1. zinc-blende CdSe [F-43m]: GLLB-SC computed bandgap energy 1.40 eV; vs lab value: band gap = 1.7 eV (zincblende, 300 K)
2. orthorhombic ZnGa2S2Se2 [#35]: SevenNet-0+D3(BJ) (machine-learned potential) lowest ω_opt(Γ) (< 0 if imaginary) 70.88 cm-1
3. tetragonal TiNiCu2Al8 [#89], +1.2% isotropic strain within the (110) plane: SevenNet-l3i5 (machine-learned potential) volume 15.7 Å3/atom
4. CoPtPdZn [Pmm2]: DFT-PBEsol DOS at the Fermi level 0.959 states/eV per atom, ⟨vF⟩ 2.520 10⁵ m/s, spin polarisation of the electronic states near the Fermi level -72.46 %, maximum local spin moment 1.946 μ_B
5. hexagonal HfNbAlC [#187], P-6m2 configuration, 33% heteroatomic pairs: DFT-PBE DOS within ~0.4 eV of EF 0.324 states/eV per atom
6. tetragonal GdRu2Ge2 [#139], -0.5% isotropic strain within the (001) plane: SevenNet-0 (machine-learned potential) volume 18.2 Å3/atom
7. CaMg2PBi [P3m1]: DFT-PBEsol lowest ω_opt(Γ) (< 0 if imaginary) 102.5 cm-1
8. monoclinic ordered WS0.75Te1.25 [#6], uniaxial strain ∥ [010]: +2%: rev-vdW-DF2 volume 24.1 Å3/atom
9. tetragonal RuCoAl2 [#123]: MACE-MPA-0 (machine-learned potential) ΔEf -0.63 eV atom⁻¹
10. orthorhombic MgZn2Te3 [#44]: HSE06@PBE computed smallest direct gap 2.438 eV
11. bcc Sb: PBE+D3(BJ) volume 25.8 Å3/atom; vs lab value: Sb (R-3m): volume = 30.21 Å³/atom (299 K, diffraction)
12. rhombohedral In4PAs2Sb [#160], +3% isotropic strain within the (0001) plane: DFT-PBEsol strain perpendicular to the (0001) plane -1.855 %
13. NbMo [Pm-3m]: PET-OMat-S (machine-learned potential) volume 16.9 Å3/atom
14. monoclinic Mg3CdCu2Te6 [#6]: SevenNet-l3i5 (machine-learned potential) lowest ω_opt(Γ) (< 0 if imaginary) 24.71 cm-1
15. orthorhombic AuO2 [#69], +3% isotropic strain within the (001) plane: r²SCAN+rVV10 volume 16.1 Å3/atom
16. 2H-Si: GW (G0W0@PBE) computed bandgap energy 0.97 eV; vs lab value: band gap = 1.2 eV (4-layer polytype, optical transmission)
17. NbSeTe, 2D sheet: DFT-PBEsol unit-cell parameter a 3.458 Å, cell length b 6.114 Å, mean nearest-neighbour distance 2.638 Å, distance between the outermost atomic planes 3.883 Å, smallest first-neighbour distance of niobium 2.564 Å, maximum first-shell bond length around niobium 2.808 Å
18. NaCoMo2O8 [P-1]: DFT (r2SCAN) magnetic moment per atom 0.00 Bohr magnetons per atom
19. tetragonal Pb2FeBiO6 [#123]: DFT-PBE volume 14.7 Å3/atom
20. rhombohedral ordered Zr0.5Hf0.5S2 [#166], keeping the ZrTiS4 lattice: DFT-PBEsol computed bandgap energy 0.00 eV
21. Ba2NiOF5 [C2/c]: PBE+U maximum local spin moment 1.430 μ_B
22. hexagonal ReSTe [#186]: PBE+D3(BJ) (remark: without LO-TO splitting) highest optical phonon frequency at Γ 376 cm-1
23. tetragonal GaGeSbTe4 [#119]: DFT (LDA) theoretical density 6.575 g cm⁻³, mean nearest-neighbour distance 2.872 Å, unit-cell parameter a 5.863 Å, lattice parameter c 11.38 Å, ⟨dNN⟩ (Ga site, 6-fold coordination) 2.891 Å
24. 3C-SiC [#216], -0.5% isotropic strain within the (001) plane: PW91 volume 10.5 Å3/atom; vs lab value: unstrained SiC (F-43m): volume = 10.35 Å³/atom (diffraction)
25. rhombohedral Ba4PdO6 [#167]: LAK computed smallest direct gap 1.654 eV
26. tetragonal PbTiO3 [#99]: DFT (r2SCAN) (remark: doubtful) lattice parameter c 4.365 Å, minimum pair distance r_min around Pb sites 2.496 Å; vs lab value: a = 3.904, c = 4.15 Å (tetragonal perovskite, 298 K)
27. C40 VSi2 [#180]: PET-OMAD-S (machine-learned potential) volume 12.4 Å3/atom; vs lab value: volume = 12.82 Å³/atom (diffraction)
28. SrNbO2Se [P4/mmm], at 5 GPa: revTPSS DOS within ~0.2 eV of EF 0.278 states/eV per atom
29. CoPS4, sheet: PBE+U EA 4.68 eV
30. orthorhombic Fe2CoPtNi4 [#47]: EAM (force field) VRH shear modulus G 59.80 GPa, Hill Young's modulus EH 160.9 GPa, Poisson's ratio (Voigt–Reuss–Hill average) 0.345, longitudinal acoustic velocity (polycrystalline average) 4.797 km/s, S-wave velocity of the polycrystalline material 2.333 km/s, Debye temperature from elastic constants 347.3 K
31. TiNiAl2 [Pmc21]: PET-OMat-S (machine-learned potential) VRH shear modulus G 31.58 GPa, Hill Young's modulus EH 87.17 GPa, Poisson's ratio (Voigt–Reuss–Hill average) 0.380, longitudinal acoustic velocity (polycrystalline average) 5.944 km/s, S-wave velocity of the polycrystalline material 2.614 km/s, Debye temperature from elastic constants 361.0 K
32. orthorhombic Hf2SnSiO8 [#35], +1.5% isotropic strain within the (010) plane: HSE06@PBE computed smallest direct gap 4.251 eV